Calculated properties

Ca4ZnHg3As4 (P1) was studied in HSE06 hybrid DFT, where its calculated E_g equals 0.78 eV.

PbO (Pnma) (-2% (100) biaxial strain) was studied in LAK, where its calculated E_g equals 2.15 eV. When unstrained PbO (litharge (α, tetragonal), P4/nmm) is measured, the band gap is 1.9 eV.

Within HSE06 hybrid DFT, Ta2Al (Cmcm) is found to have a calculated E_g of 0.00 eV. When Ta2Al (P42/mnm) is measured, the band gap is 0 eV (metallic, no gap).

Cu2PtIn (I4/mmm) (using the Rh2PtIn cell parameters) was studied in HISS+SOC, where its calculated E_g equals 0.00 eV.

Within RS-DDH, Ca2InSbO6 (C2/m) (+1.6% (100) biaxial strain) is found to have a calculated E_g of 4.52 eV. When unstrained Ca2InSbO6 (P21/c) is measured, the band gap is 4.5 eV (powder, diffuse reflectance).

Within r2SCAN+rVV10, YCo2NiB (P4/mmm) is found to have a calculated E_g of 0.00 eV.

Within HSE06 hybrid DFT, TiAuB (Cmcm) (using the TiCuB cell parameters) is found to have a calculated E_g of 0.00 eV.

LaBi2O4I (P4/mmm) was studied in DD-r2SCANH+SOC, where its calculated E_g equals 2.01 eV.

Within HSE06 hybrid DFT, Hf6Se5S (P-62m) is found to have a calculated E_g of 0.00 eV.

TaW2Ru (Pm) was studied in HSE12s, where its calculated E_g equals 0.00 eV.

Cu8SeO3 (F-43m) was studied in r2SCAN0, where its calculated E_g equals 3.09 eV.

ZrTiSi2 (P21/m) was studied in MS-PBEl, where its calculated E_g equals 0.00 eV.